* scandium arsenate (I-4m2), fixed ScSbO4 cell: PBE calculated band gap 4.35 eV
* HfSnSi2O8 (Pmmm): HSE06@PBE calculated band gap 3.64 eV
* BiLi5O (F-43m): PBE calculated band gap 0.17 eV
* Ag4Na4Se2TeS (I4mm), [100] axis strained uniaxially by -0.8%: RPBE calculated band gap 0.51 eV
* scheelite-type zirconium silicate, biaxially strained by +1% in the (001) plane, cell otherwise fixed: HSE06@PBE calculated band gap 6.20 eV [expt.: unstrained ZrSiO4 (amorphous): band gap 6.0 eV]
* Pb3NBi (Pm-3m): HSEsol calculated band gap 0.00 eV
* Si2GeSn (Pmm2), strained +1.5% in shear between [100] and [001]: PBEsol calculated band gap 0.00 eV
* 10H-silicon carbide (P3m1), [0001] axis strained uniaxially by +2%: PBE+D3(BJ) calculated band gap 1.91 eV [expt.: unstrained SiC (α, P63mc): band gap 3.0 eV (300 K)]
* Zn2Na2O3 (P21/c), under biaxial strain of -1.2% in the (100) plane: HSE06@PBE calculated band gap 2.84 eV
* In3B3P5As (P3m1): PBE calculated band gap 0.00 eV
* BiTaSc2N4 (P-6m2), [1-100] axis strained uniaxially by +3%: LDA calculated band gap 0.00 eV
* SiSn (F-43m): r²SCAN calculated band gap 0.80 eV
* Al2GaP2As (Imm2): HSE06@PBE calculated band gap 2.11 eV
* sodium ferrite (R-3m), uniaxially strained by +1.6% along [0001], zero transverse strain: LDA calculated band gap 0.00 eV
* MoSTe (P3m1), +1.5% biaxial strain in the (0001) plane, other dimensions held: LDA calculated band gap 0.00 eV
* monoclinic zirconia (P21/c), [010] axis strained uniaxially by +2%: PBEsol calculated band gap 3.60 eV [expt.: unstrained ZrO2 (P21/c): band gap 5.5 eV]